Calculated properties

Crystal  Space group  System  experiment  Functional  Remark  Result
CdMg₄S₄Te  R3m  -  -  PBEsol+D3(BJ)  -  cell volume per atom 24 Å^3/atom
ZrOTe  P4̄m2  -  -  PBE  -  cell volume per atom 25 Å^3/atom
chromium sulfide bromide  Pmmn  -  -  rev-vdW-DF2  -  cell volume per atom 22 Å^3/atom
ZnSiS₃  -  two-dimensional crystal  -  rev-vdW-DF2  doubtful  E_vac − EF 5.4 eV
alpha-cesium tin iodide  -  -  CsSnI3 (Pnma): volume = 43.59 Å³/atom (300 K, diffraction)  MACE-MPA-0 (machine-learned potential)  -  cell volume per atom 50 Å^3/atom
wurtzite ZnS  P63mc  +2% biaxial strain in the (0001) plane  unstrained ZnS (2H, P63mc): band gap = 3.91 eV (2 K, gap at Gamma)  HSE06@PBE  -  calculated minimum direct band gap 3.061 eV
Ge₂Sb₂Te  -  two-dimensional crystal  -  PBEsol  -  E_vac − EF 4.5 eV
Ge₄Sn  C2/m  -  -  PET-OMat-S (machine-learned potential)  -  cell volume per atom 26 Å^3/atom
HfZrS2Se2  -  sheet, -1% biaxial strain in its plane  -  PET-OMat-S+D3(BJ) (machine-learned potential)  -  lowest ω_opt(Γ) (< 0 if imaginary) 51.62 cm⁻¹
SnPbSSe  -  two-dimensional crystal, +1.5% in-plane biaxial strain  -  HSE06@PBE  doubtful  CBM depth below vacuum 3.2 eV
L12 FeNi3  Pm-3m  -  C11 = 250.8 GPa (rectangular parallelepiped resonance)  PBE  -  N(E) within ~0.2 eV of EF 0.772 states/eV per atom; ⟨vF⟩ 2.850 10⁵ m/s; degree of spin polarisation around EF -60.19 %; G_Hill 94.95 GPa; Hill-averaged Young's modulus 244.9 GPa; c11 275.1 GPa
zinc telluride  P3m1  -  ZnTe (F-43m): volume = 28.22 Å³/atom (diffraction)  PBE  -  cell volume per atom 29 Å^3/atom
scandium aluminum nitride ScAl₃N₄  P4̄3m  -  -  r2SCAN  -  electron effective mass 0.67 mₑ
rutile tin dioxide  P4₂/mnm  +0.8% [001] uniaxial strain  -  rigid-ion Morse (force field)  -  lowest ω_opt(Γ) (< 0 if imaginary) 171.6 cm⁻¹
rutile vanadium dioxide  P4₂/mnm  -  -  PBE  -  N(E) within ~0.2 eV of EF 0.463 states/eV per atom; degree of spin polarisation around EF 97.44 %; largest local magnetic moment (spin contribution) 1.178 μB
intermetallic Sc₄RuZnGa₂  R3̄m  -1.5% [0001] uniaxial strain  -  PBEsol  -  calculated band gap Eg 0.0 eV